formula	space group	system	theory	remark	result	experiment
MgCd5As4	Pmmn	-	HSE06	-	computed direct gap E_g^dir 0.34 eV	-
XeF2	I4/mmm	no spin	HSE06+D3	-	computed direct gap E_g^dir 4.74 eV; crystallographic density D_x 4.30 g/cm^3	XeF2 (body-centred tetragonal, I4/mmm): density 4.32 g/cm³ (298 K)
BaSrErTaO6	Cm	-	HSE06	4f levels left out	computed direct gap E_g^dir 5.37 eV; computed energy gap including spin-orbit interaction 5.21 eV	-
Li3Be3As2P	P4/nmm	-	HSE06	-	computed direct gap E_g^dir 1.49 eV	-
NaLi2Ca3Mg3SbAs2Te3	P31m	-	r2SCAN	-	computed direct gap E_g^dir 2.41 eV	-
InNbO3	R3m	-	r2SCANh	-	computed direct gap E_g^dir 1.28 eV; computed energy gap including spin-orbit interaction 0.66 eV; crystallographic density D_x 5.72 g/cm^3; energy relative to the most stable decomposition products 70 meV atom⁻¹	-
LiGdTi2O6	Cmc21	-	HSE06	-	computed direct gap E_g^dir 4.42 eV; computed energy gap including spin-orbit interaction 4.24 eV	-
Li2Be5P4	P-42m	-	r2SCAN+rVV10	-	computed direct gap E_g^dir 1.13 eV	-
(OF2)(PF5)	Amm2	-	HSE06	-	computed direct gap E_g^dir 6.26 eV	-
(SF3)(BF4)	P23	no spin	r2SCAN+rVV10	-	computed direct gap E_g^dir 6.18 eV	-
NaAlSi5	Cmc21	-	HSE06	-	computed direct gap E_g^dir 0.48 eV	-
Dy6H8S5	R-3m	-	HSE06	4f levels left out	computed direct gap E_g^dir 1.91 eV	-
Co4Rh2O9	P-3c1	-	HSE06	-	computed direct gap E_g^dir 2.82 eV; computed energy gap including spin-orbit interaction 2.67 eV	-
trilithium tantalate	P2/c	-	HSE06	-	computed direct gap E_g^dir 6.32 eV	Li3TaO4 (alloy, Fm-3m): smallest direct gap 4.95 eV (diffuse reflectance)
Th2Hf2P2O5	I4/mmm	-	HSE06	-	computed direct gap E_g^dir 0.64 eV; computed energy gap including spin-orbit interaction 0.51 eV	-
Y5TaMo2O16	P2/c	-	HSE06	-	computed direct gap E_g^dir 2.88 eV	-